DFT results

Formula  Space group  System  Functional  Remark  Result  experiment
tetragonal MgZr2ScN  P4/mmm  -  GGA-PBEsol  -  mean atomic volume 18 Å^3/atom  -
tetragonal CuZrGe2  P4/nmm  -  GGA-PBEsol  -  bulk resistivity at room temperature 23 μΩ·cm  -
rhombohedral ordered Hg0.8Mg0.2S  R-3m  -  r2SCAN meta-GGA  doubtful  density of states N(E) averaged over approximately E_F ± 0.2 eV 0.342 states/eV per atom  -
monoclinic ordered Zn0.25Cd0.75Te0.75S0.25  Cm  -  r2SCAN meta-GGA  -  lowest optical-branch frequency at the BZ center (negative for an imaginary mode) 42.32 cm⁻¹  -
rhombohedral Be2KBO3F2  R32  -2.25% isotropic strain within the (10-10) plane  GGA-PBEsol  -  static dielectric constant ε_0 5  -
monoclinic Si2SeS2  Cc  constrained to the Ge2SeS2 lattice  GGA-PBEsol  without LO-TO splitting  ω_max(Γ) 550 cm⁻¹  -
orthorhombic Be2CdSTe2  C222  -  PET-OMAD-S (machine-learned potential)  -  arithmetic mean of the Voigt and Reuss shear moduli 29.22 GPa; polycrystalline Young's modulus (Hill) 75.93 GPa; ν_H 0.299; v_L (polycrystal) 4.269 km/s; v_t (polycrystal) 2.284 km/s; Debye temperature from elastic constants 276.9 K  -
triclinic ZrSc2Ba3S5O4  P1  -  MS-PBEl  doubtful: it includes the strain energy of another functional's geometry  mixing energy relative to Ba3Sc2ZrO9 and Ba3Sc2ZrS9 in the P-3m1 structure -131.8 meV/atom  -
hexagonal molybdenum ditelluride (MoTe2)  P-6m2  +2% isotropic strain within the (0001) plane  HSE06 hybrid DFT  -  calculated E_g^dir 1.369 eV  unstrained MoTe2 (P63/mmc): smallest direct gap 1.06 eV (spectroscopic ellipsometry)
hexagonal GaMo4GeC2  P-6m2  -  PET-OMat-S (machine-learned potential)  without LO-TO splitting  ω_max(Γ) 571 cm⁻¹  -
monoclinic ScSeF  C2/m  +2.25% biaxial strain parallel to (001), zero out-of-plane strain  PBEsol0  -  calculated bandgap 3.4 eV  -
monoclinic ordered VSeBr0.5Cl0.5  Pm  -  SOGGA11-X  -  calculated bandgap 2.6 eV  -